Computed values

Formula & Symmetry & Method & Cell volume per atom [Å^3/atom] & measured \\
\hline
WMoS$_4$ & P$\bar{6}$m2 & MACE-MPA-0+D3(BJ) (machine-learned potential) & 18 & - \\
WC-type hafnium nitride & - & PBE & 12 & HfN (Fm-3m): volume 11.53 Å³/atom (diffraction) \\